Computed values

* AuCu3Sn4 (space group P2/m), +1.5% biaxial strain in the (001) plane: DFT (PBEsol) average volume per atom 20 Å³/atom
* Ta2ZnSn (space group Pmmm), +1.6% biaxial strain in the (001) plane: DFT (PBE) average volume per atom 19 Å³/atom
* In4AlP5 (space group R3m): DFT (PBEsol) formation enthalpy -0.3 eV/atom
* HfZr3V2 (space group Fd-3m): DFT (PBE) maximum spin magnetic moment on a single atom 0.000 Bohr magnetons
* CsSnI2Br perovskite (space group P4/mmm), +1.5% uniaxial deformation along [100]: DFT (PBE) computed bandgap 0.2 eV [experiment: unstrained CsSnI2Br (phase not stated): optical gap 1.37 eV (Tauc plot)]
* GaAlN2 (space group P3m1): DFT (PBE) wavenumber of the lowest-lying optical phonon at the Brillouin zone centre (negative if imaginary) 116.2 cm-1, orientationally averaged electronic relative permittivity ε_r,∞ 5.198, isotropically averaged refractive index n(λ → ∞) 2.280, birefringence n_∥ − n_⊥ relative to the optic axis 0.037 [experiment: Al0.5Ga0.5N (alloy, P63mc): electronic permittivity 4.4 (film, in the basal plane, infrared ellipsometry)]
* BeHgZn2Te4 (space group Pm), (001)-plane biaxial strain: +4.5%: DFT (PBEsol) average volume per atom 29 Å³/atom
* Mn3PtTe4 (space group C2/m), spin-restricted: DFT (LDA) density of states within about 0.4 eV of the Fermi energy 1.115 states/eV per atom, E − E_FM (FM-initialized reference) 254.8 meV per Mn atom
* Ga3Al2N5 (space group R3m): BLYP+D3(BJ) reciprocal of the direction-averaged inverse hole effective mass 0.578 m₀
* RuPdGe (space group P4/nmm): SevenNet-0 (machine-learned potential) (remark: without LO-TO splitting) highest optical phonon frequency at Γ 255 cm-1
* YLuO3 (space group P3m1): DFT (PBEsol) average volume per atom 13 Å³/atom
* WMoS4, two-dimensional structure, uniaxial strain of +1.5% in the sheet plane, transverse to the shortest primitive vector: DFT (PBEsol) valence band maximum below the vacuum level 5.9 eV
* K2ClF (space group P4/mmm): DFT (PBE) bulk elastic modulus 20 GPa
* WMo3Se8 (space group P-6m2): rVV10 average volume per atom 21 Å³/atom
* delta′-Ti2N (space group I41/amd), -2% biaxial strain in the (100) plane: DFT (PBEsol) computed bandgap 0.0 eV
* InGa4Al3N8 (space group Cm): SevenNet-0 (machine-learned potential) G_VRH 89.29 GPa, modulus of elasticity (Hill average) 230.1 GPa, ν_VRH 0.289, H_V (empirical estimate) 13.48 GPa, aggregate compressional wave velocity V_P 7.625 km/s, aggregate shear-wave velocity V_S 4.156 km/s
* WMoCSi (space group P3m1), (0001)-plane biaxial strain: -2%: DFT (PBEsol) average volume per atom 12 Å³/atom
* TeMoO6, two-dimensional structure: DFT (PBE) (remark: doubtful: it includes the strain energy of another functional's geometry) formation enthalpy -1.2 eV/atom
* calcium hydride (space group P4_2/nmc), at 16 GPa: r²SCAN+D3(BJ) computed bandgap 0.0 eV
* WC2SiO8 (space group Pm): WC (remark: doubtful: a missing or small moment may come from starting with too little spin, or none) density of states within about 0.4 eV of the Fermi energy 0.180 states/eV per atom
* μ-Nb7Co6, +0.5% uniaxial deformation along [0001]: DFT (PBEsol) avg. transverse strain ε_T -0.143 %
* niobia (space group Cmmm), -2.4% uniaxial deformation along [100]: DFT (r2SCAN) (remark: doubtful: it includes the strain energy of another functional's geometry) E_strain 3.345 meV/atom
* titania (space group P6_3/mmc): DFT (PBEsol) (remark: doubtful) reciprocal of the direction-averaged inverse hole effective mass 1.424 m₀ [experiment: TiO2 (anatase, I41/amd): hole mass 0.8 m_e]
* Cr2AgTe4 (space group Fd-3m), +0.5% biaxial strain in the (001) plane: DFT (PBEsol) computed bandgap 0.0 eV